Simulation summary

| Crystal | Space group | Case | Theory | Remark | Result | experiment |
|---|---|---|---|---|---|---|
| Li2BiNbO6 | R-3 | biaxially strained by +0.5% in the (0001) plane | DFT (PBE) | - | a-axis lattice constant 5.292 Å; cell length c 14.40 Å; ρ 5.872 g/cm^3; average nearest-neighbor distance 1.995 Å; d_min(Bi–first shell) 2.139 Å; maximum distance from Bi to its first-shell neighbors 2.139 Å | - |
| Pb4S2SeTe | R3m | biaxially strained by -1% in the (0001) plane | MACE-MPA-0 (machine-learned potential) | - | total energy per atom referenced to zero strain 1.123 meV atom⁻¹; mean biaxial stress (tension positive) -0.602 GPa | - |
| K3RbSeTe4 | Imm2 | biaxially strained by -1% in the (001) plane | DFT (PBE) | - | out-of-plane strain ε_⊥ for the (001) orientation 0.514 % | - |
| Fe2P-type barium dichloride | - | uniaxial strain ∥ [0001]: -2% | DFT (PBEsol) | without LO-TO splitting | maximum zone-center phonon frequency (no LO-TO splitting) 221 cm-1 | - |
| ZrO2 | Pbcn | - | DFT (PBEsol) | - | atomic volume 13 Å^3/atom | ZrO2 (P21/c): volume 11.72 Å³/atom (diffraction) |
| PbTaCSn | P3m1 | - | PW91 | - | electronic density of states near the Fermi level (within about 0.2 eV) 0.608 states/eV per atom; average Fermi velocity 4.531 10⁵ m/s | - |
| Zn2HfGeO6 | R3 | - | SevenNet-l3i5 (machine-learned potential) | - | elastic stiffness constant C44 80.18 GPa; Poisson's ratio from the Hill-averaged bulk and shear moduli 0.311; longitudinal sound velocity v_l (polycrystalline) 6.405 km s⁻¹; transverse acoustic velocity v_T in polycrystalline form 3.357 km s⁻¹; Debye temperature from elastic wave velocities 504.8 K | - |
| InGaNAs | I212121 | - | r2SCAN meta-GGA | without LO-TO splitting | maximum zone-center phonon frequency (no LO-TO splitting) 514 cm-1 | - |
| wurtzite H4NF | - | biaxially strained by -0.5% in the (0001) plane | DFT-LDA | doubtful | hole effective mass (harmonic mean over directions) 5.826 m0 | - |
| YAlBN3 | P3m1 | - | DFT (PBE) | - | hole effective mass (harmonic mean over directions) 0.834 m0 | - |
| BaSrTiHfO6 | I-4 | biaxially strained by -2% in the (110) plane | DFT (PBEsol) | - | total energy per atom referenced to zero strain 13.61 meV atom⁻¹; mean biaxial stress (tension positive) -8.434 GPa | - |
| Nb4AlSiC2 | Pm | under an applied pressure of 20 GPa | r2SCAN meta-GGA | - | electronic density of states near the Fermi level (within about 0.2 eV) 0.344 states/eV per atom | - |
| ZnSe (zinc monoselenide) | P63mc | fixed ZnS cell | PBE0 | - | theoretical lowest direct bandgap 3.729 eV | unstrained ZnSe (wurtzite, P63mc): band gap 2.8 eV (300 K, direct) |
| wurtzite GaP | P63mc | - | DFT (PBE) | without LO-TO splitting | maximum zone-center phonon frequency (no LO-TO splitting) 354 cm-1 | GaP (zincblende, F-43m): highest zone-centre phonon 365 cm⁻¹ (quoted experimental phonon frequency) |
| Al2AsSb | Pmn21 | -4.5% uniaxial strain along [010], other dimensions held | PBE+D3(BJ) | - | CBM effective mass 0.33 m0 | - |
| PdNi7Ge4Si4 | Pm | - | BLYP | - | electronic density of states near the Fermi level (within about 0.4 eV) 0.303 states/eV per atom | - |